Computed values

formula; symmetry; system; functional; remark; result; observed
GaSn₄; Ccce; -; LAK; doubtful; density of states within about 0.2 eV of the Fermi energy 0.499 states/eV per atom; -
Ag₂LiMg₃Y₃; Amm2; -; DFT (PBEsol); -; density of states within about 0.2 eV of the Fermi energy 0.887 states/eV per atom; -
C₂CdHf₄Sn; P6̄m2; -; WC; -; density of states within about 0.2 eV of the Fermi energy 0.341 states/eV per atom; -
O₆RuSr₂Ti; I4/m; -; DFT (PBEsol); -; "density of states within about 0.2 eV of the Fermi energy 0.288 states/eV per atom; DOS spin polarization near E_F -48.68 %; maximum site-projected spin moment 1.319 μB"; -
HfTe₆VZr; P3m1; +1.5% uniaxial strain along [1-100]; PBE+D3(BJ); -; "density of states within about 0.2 eV of the Fermi energy 0.486 states/eV per atom; DOS spin polarization near E_F 42.18 %; maximum site-projected spin moment 1.365 μB; axial stress under uniaxial loading (tensile positive) 0.856 GPa"; -
CoPt; Pm-3m; -; WC; -; "density of states within about 0.2 eV of the Fermi energy 1.688 states/eV per atom; DOS spin polarization near E_F -79.97 %; maximum site-projected spin moment 1.885 μB"; CoPt (P4/mmm): ordered moment 1.7 μB (for Co, on a powder)
ZrSi3C2Ge2; Cmm2; -; DFT (PBE); -; density of states within about 0.2 eV of the Fermi energy 0.247 states/eV per atom; -
rocksalt lanthanum arsenide; -; -; DFT (PBEsol); doubtful; density of states within about 0.2 eV of the Fermi energy 0.100 states/eV per atom; -
CuNiRu₂; Pmmm; +1.5% biaxial strain in the (001) plane; PW91; -; "density of states within about 0.2 eV of the Fermi energy 1.139 states/eV per atom; average v_F 3.392 10⁵ m/s"; -
Fe₂Ge₂La; I4/mmm; -; DFT (r2SCAN); -; density of states within about 0.2 eV of the Fermi energy 0.659 states/eV per atom; -
Al₆TaTi; Cmmm; -3% biaxial strain in the (010) plane; DFT (PBE); -; "density of states within about 0.2 eV of the Fermi energy 0.259 states/eV per atom; total energy per atom referenced to zero strain 29.28 meV/atom; half-trace of the in-plane stress tensor (compression negative) -10.30 GPa"; -
Ta2NbWC4; R3m; +3% shear strain between [1-100] and [11-20]; DFT (PBEsol); -; "density of states within about 0.2 eV of the Fermi energy 0.347 states/eV per atom; total energy per atom referenced to zero strain 6.416 meV/atom; shear component of the stress tensor 6.399 GPa"; -
ReO3; P6322; +3% biaxial strain in the (0001) plane, other dimensions held; DFT (PBE); -; "density of states within about 0.2 eV of the Fermi energy 0.229 states/eV per atom; total energy per atom referenced to zero strain 24.25 meV/atom; half-trace of the in-plane stress tensor (compression negative) 10.69 GPa"; -
MoNbS₄; P6̄m2; -; r²SCAN+rVV10; -; density of states within about 0.2 eV of the Fermi energy 0.423 states/eV per atom; -
LiIn; Pm-3m; -; PBE+D3(BJ); -; "density of states within about 0.2 eV of the Fermi energy 0.289 states/eV per atom; average v_F 12.43 10⁵ m/s"; -
BiO₂Pb; P6₃/mmc; on the lattice of AuPbO2; TPSS; -; density of states within about 0.2 eV of the Fermi energy 0.799 states/eV per atom; -
Cu3Au-type Ir₃Ta; -; -; DFT (PBE); -; "density of states within about 0.2 eV of the Fermi energy 0.373 states/eV per atom; average v_F 5.906 10⁵ m/s"; -
rocksalt yttrium phosphide; Fm3̄m; -; TPSS; -; density of states within about 0.2 eV of the Fermi energy 0.102 states/eV per atom; -
Cu₂O₃Sr; Cmmm; at 3 GPa; DFT (r2SCAN); -; density of states within about 0.2 eV of the Fermi energy 0.301 states/eV per atom; -
As₂CO₅; Imm2; on the lattice of Sb2CO5; PBE+D3(BJ); doubtful; density of states within about 0.2 eV of the Fermi energy 0.099 states/eV per atom; -
WS3; Pm-3m; -; RPBE; -; "density of states within about 0.2 eV of the Fermi energy 0.681 states/eV per atom; average v_F 4.929 10⁵ m/s; Hill shear modulus 42.12 GPa; E_VRH 109.6 GPa; C11 207.3 GPa; C12 33.95 GPa"; -
HfNbS₄; -; 2D form, -1.2% uniaxial strain along a shortest lattice vector; DFT (PBE); -; density of states within about 0.2 eV of the Fermi energy 0.344 states/eV per atom; -
NaSb; P4/mmm; +2% biaxial strain in the (001) plane, other dimensions held; WC; -; "density of states within about 0.2 eV of the Fermi energy 0.340 states/eV per atom; average v_F 11.27 10⁵ m/s"; -
VW2CN2; Cm; +3% biaxial strain in the (010) plane, other dimensions held; DFT (PBE); -; "density of states within about 0.2 eV of the Fermi energy 0.378 states/eV per atom; total energy per atom referenced to zero strain 48.77 meV/atom; half-trace of the in-plane stress tensor (compression negative) 24.47 GPa"; -
Co₂Fe₃Pd; P4/mmm; on the lattice of Fe3Co2Ni; DFT (PBEsol); -; "density of states within about 0.2 eV of the Fermi energy 1.002 states/eV per atom; DOS spin polarization near E_F -73.53 %; maximum site-projected spin moment 2.706 μB"; -
Zr4BNS2; P-3m1; -; DFT (PBE); doubtful; density of states within about 0.2 eV of the Fermi energy 0.151 states/eV per atom; -
HfZn2Al; P4/mmm; -; DFT (PBEsol); -; "density of states within about 0.2 eV of the Fermi energy 0.298 states/eV per atom; average v_F 6.863 10⁵ m/s; Hill shear modulus 76.15 GPa; E_VRH 187.4 GPa; C11 200.2 GPa; C12 74.26 GPa"; -
BaFeO₃; Pm3̄m; +0.75% shear strain between [001] and [110]; DFT (r2SCAN); -; "density of states within about 0.2 eV of the Fermi energy 0.119 states/eV per atom; DOS spin polarization near E_F 81.11 %; maximum site-projected spin moment 3.288 μB; total energy per atom referenced to zero strain 0.262 meV/atom; shear component of the stress tensor 0.927 GPa"; -
CN₃V₄; Pm3̄m; -; DFT-LDA; -; density of states within about 0.2 eV of the Fermi energy 0.772 states/eV per atom; -
ReSSe; -; 2D form, on the lattice of WSSe; DFT (r2SCAN); -; density of states within about 0.2 eV of the Fermi energy 1.088 states/eV per atom; -
NbSe₂Te₂W; P3m1; +3% biaxial strain in the (0001) plane, other dimensions held; r²SCAN+rVV10; -; density of states within about 0.2 eV of the Fermi energy 0.540 states/eV per atom; -
CoMnNiPt; Imma; -3% biaxial strain in the (001) plane, other dimensions held; DFT (PBEsol); -; "density of states within about 0.2 eV of the Fermi energy 1.203 states/eV per atom; DOS spin polarization near E_F 16.28 %; maximum site-projected spin moment 2.713 μB; total energy per atom referenced to zero strain 37.44 meV/atom; half-trace of the in-plane stress tensor (compression negative) -16.97 GPa"; -